Simulation summary

3R-molybdenum(IV) sulfide in R3m, No. 160, +1% uniaxial strain along [0001]
functional: rev-vdW-DF2
lowest optical phonon at the zone centre (negative if imaginary): 280.5 cm⁻¹
mean lattice thermal conductivity at 300 K: 61.45 W/(m K)
lattice thermal conductivity across the c axis at 300 K: 90.93 W/(m K)
lattice thermal conductivity along the c axis at 300 K: 2.495 W/(m K)
mean lattice thermal conductivity at 300 K with a single isotope of each element: 72.39 W/(m K)
experimental value: unstrained MoS2 (P63/mmc): thermal conductivity = 50 W/(m K) (multilayer, approximate), thermal conductivity = 50 W/(m K) (in the basal plane, bulk), thermal conductivity = 4.75 W/(m K) (along c, 295 K, time-domain thermoreflectance)

ordered Si0.5Sn0.5 in P6_3mc, No. 186
functional: r²SCAN
lowest optical phonon at the zone centre (negative if imaginary): 46.66 cm⁻¹

S6 Sn2 Zr1 in C2/m, No. 12
functional: rVV10
lowest optical phonon at the zone centre (negative if imaginary): 28.10 cm⁻¹

As1 In4 N3 in P3m1, No. 156, -3.6% uniaxial strain along [0001]
functional: r²SCAN
lowest optical phonon at the zone centre (negative if imaginary): 33.20 cm⁻¹

BiSbSTe2 in Cm, +1% uniaxial strain along [010]
functional: PET-OMAD-S+D3(BJ) (machine-learned potential)
lowest optical phonon at the zone centre (negative if imaginary): 32.66 cm⁻¹

2H-YCuO2
functional: r²SCAN
lowest optical phonon at the zone centre (negative if imaginary): 37.04 cm⁻¹
mean lattice thermal conductivity at 300 K: 22.77 W/(m K)
lattice thermal conductivity across the c axis at 300 K: 19.49 W/(m K)
lattice thermal conductivity along the c axis at 300 K: 29.35 W/(m K)
mean lattice thermal conductivity at 300 K with a single isotope of each element: 23.16 W/(m K)

Cr1 Mn3 Mo2 in R-3m, No. 166
functional: r²SCAN
lowest optical phonon at the zone centre (negative if imaginary): 135.7 cm⁻¹

Ir1 Ni1 W2 in Pmm2, No. 25
functional: r²SCAN
lowest optical phonon at the zone centre (negative if imaginary): 90.62 cm⁻¹

As1 Bi1 O1 Sr4 in I4mm, No. 107
functional: GGA-PBEsol
lowest optical phonon at the zone centre (negative if imaginary): 60.08 cm⁻¹

Al1 Ga2 N5 Y2 in R3m, No. 160
functional: PET-OMat-S (machine-learned potential)
lowest optical phonon at the zone centre (negative if imaginary): 36.34 cm⁻¹

MgCd2Hg3Te6 in P3m1
functional: PET-MAD-S 1.6+D3(BJ) (machine-learned potential)
lowest optical phonon at the zone centre (negative if imaginary): 12.69 cm⁻¹
mean lattice thermal conductivity at 300 K: 1.272 W/(m K)
lattice thermal conductivity across the c axis at 300 K: 1.331 W/(m K)
lattice thermal conductivity along the c axis at 300 K: 1.155 W/(m K)
mean lattice thermal conductivity at 300 K with a single isotope of each element: 1.280 W/(m K)

Ta1 Ti2 W5 in C2/m, No. 12
functional: r²SCAN
lowest optical phonon at the zone centre (negative if imaginary): 132.3 cm⁻¹